Computed values

CaB3O3(OH)5·4H2O in P21/c by r²SCAN+D3 -> elastic constant C33 55.9 GPa, elastic constant C44 22.2 GPa, elastic constant C66 14.2 GPa
full-Heusler Ni2SnV by optB88-vdW -> formation energy -0.10 eV per atom
B1 lithium hydride by B3LYP -> Debye temperature 1158 K [measured: Debye temperature = 953 K (0 to 300 K, calorimetric, 7Li isotope, average over 0-300 K)]
strontium copper oxychloride in I4/mmm, #139 by r²SCAN+rVV10 -> volume 17.3 Å³ per atom [measured: volume = 17.63 Å³/atom (diffraction)]
ilmenite-type nickel titanate by r2SCAN -> spin moment of Ni 1.63 μB [measured: ordered moment = 2.3 μB (for Ni, neutron diffraction)]
hauerite (manganese disulfide) by PET-OMATPES (a learned potential that was trained on r²SCAN), at its own relaxed structure and not DFT's -> formation energy -0.75 eV per atom [measured: formation enthalpy = -223.8 kJ/mol (hauerite, 298 K)]
cobalt antimonate in P4_2/mnm, #136 by r²SCAN+D3 -> volume 11.2 Å³ per atom [measured: volume = 11.14 Å³/atom (diffraction)]
AlI3 in P21/c by revPBE+D3 -> computed least direct gap 2.99 eV
zinc tantalate in P4_2/mnm, #136 by HSE06 -> lattice constant a 4.744 Å, lattice constant c 9.191 Å
defect chalcopyrite HgGa2S4 in I-4 by r²SCAN, corrected for spin-orbit coupling -> formation energy -0.68 eV per atom
marcasite-type RuSb2 in Pnnm by PBEsol -> volume 21.0 Å³ per atom [measured: volume = 21.05 Å³/atom (diffraction)]
cubic thallium(III) oxide by PBE0 -> formation energy -0.61 eV per atom [measured: formation enthalpy = -390.6 kJ/mol (298 K)]
Sr-åkermanite (strontium magnesium disilicate) in P-42_1m, #113, using the r²SCAN-relaxed structure by evGW0 -> computed least direct gap 8.41 eV
tellurantimony (antimony telluride) by r²SCAN+D4 -> computed least direct gap 0.36 eV
cubic perovskite thallium manganese chloride in Pm-3m, #221 by rev-vdW-DF2 -> isotropic shear modulus 18.7 GPa, isotropic Young's modulus 48.3 GPa, isotropic Poisson's ratio 0.290, elastic constant C11 65.4 GPa, elastic constant C12 24.9 GPa, elastic constant C13 24.9 GPa
lithium perchlorate in Pnma, #62 by PBE+D3 -> formation energy -0.63 eV per atom [measured: formation enthalpy = -380.7 kJ/mol (298 K)]